In experiments on TiO2 (phase not stated), the band gap is 3.0 eV (298 K).
Task: estimate the hybrid DFT (HSE06) result for the titanium oxide TiO2 (#227).
Answer: calculated bandgap energy 4.9 eV

Q: What does DFT (r2SCAN) give for Mn2Fe3Ni3 (R-3m)?
A: The mean density of states in a window of roughly ±0.2 eV centred on E_F is 0.753 states/eV per atom, the spin polarization near the Fermi level is -58.91 % and the largest local spin magnetic moment μ_spin is 3.521 Bohr magnetons.

Q: What does vdW-DF-cx give for PdTl2F5 (P4/mmm)?
A: The mean density of states in a window of roughly ±0.2 eV centred on E_F is 0.067 states/eV per atom.

Task: estimate the DFT (LDA) result for CH7Al3O (#2).
Answer: CBM effective mass 1.53 m₀

Q: What does DFT-PBEsol give for Ta6FeAlGa (P-6)?
A: The calculated bandgap energy is 0.0 eV.

Q: What does AM05 give for TiVO4 (I41md) (+2% uniaxial strain along [100])?
A: The calculated bandgap energy is 0.0 eV.

Task: estimate the DFT (r2SCAN) result for ordered Sc2Cd0.5Zn0.5Cu (#166).
Answer: mean density of states in a window of roughly ±0.2 eV centred on E_F 0.713 states/eV per atom, isotropic shear modulus μ (Hill approximation) 40.79 GPa, modulus of elasticity (Hill average) 105.5 GPa, single-crystal elastic constant C11 150.2 GPa, single-crystal elastic constant C12 59.17 GPa and single-crystal elastic constant C13 47.42 GPa

Experiment gives unstrained VRh3 (Pm-3m) a volume of 13.66 Å³/atom (diffraction).
Task: estimate the DFT-PBEsol result for L12 VRh3 (+2.4% (111) biaxial strain).
Answer: cell volume per atom 14 Å³/atom

Q: What does DFT (r2SCAN) give for CrRhNi2 intermetallic (#22) (-2.4% (001) biaxial strain)?
A: The distance from Cr to its farthest first-shell neighbor is 2.573 Å and the out-of-plane strain normal to (001) is 2.436 %.

Q: What does DFT-PBEsol give for Ga5AlP2As4 (#25) (under +1.8% shear between [010] and [001])?
A: The CBM effective mass is 0.07 m₀.

Q: What does PET-OMat-S+D3(BJ) (machine-learned potential) give for the magnesium tin arsenide MgSn2As2 (#36) (-1% uniaxial deformation along [100])?
A: The cell volume per atom is 24 Å³/atom.

Task: estimate the G0W0+BSE result for KMnCl3 (Pm-3m) (-2% biaxial strain in the (111) plane).
Answer: binding energy E_bind of the lowest momentum-direct exciton 1.152 eV, lowest bright exciton energy 5.636 eV and index of refraction at 589 nm (excitons included) 1.719